DFT results

Sc2TiNb3Mo3Ga3 (Cmm2) was studied in LDA, where its electronic density of states near the Fermi level (within about 0.4 eV) equals 0.658 states/eV per atom. Within MS-PBEl, LaRu2SiAs (#107) is found to have an electronic density of states near the Fermi level (within about 0.2 eV) of 0.421 states/eV per atom. Mg6Pd2Zn (#164) was studied in PET-MAD-S 1.6 (machine-learned potential), where its incompressibility equals 61 GPa. Within r²SCAN+D3(BJ), LuPO4 (#125) is found to have an E_f of -3.16 eV atom⁻¹. When LuPO4 (I41/amd) is measured, the formation enthalpy is -1956 kJ/mol (powder, 298.15 K, oxide-melt solution calorimetry). Within GGA-PBEsol, Ga2AlPSb2 (#119) is found to have a volume of 25.7 Å3/atom. CsMgInBr2Cl4 (#5) was studied in HSE06, where its calculated minimum direct band gap equals 4.751 eV. Within GGA-PBEsol, Ca3Sc4O9 (#146) is found to have an isotropic shear modulus μ (Hill approximation) of 60.98 GPa, a VRH-averaged elastic modulus E of 160.1 GPa, a second-order elastic constant C11 of 251.8 GPa, a second-order elastic constant C12 of 111.7 GPa and a second-order elastic constant C13 of 67.52 GPa. La3AuCu2 (#123) was studied in PET-OMAD-S (machine-learned potential), where its E_f equals -0.43 eV atom⁻¹.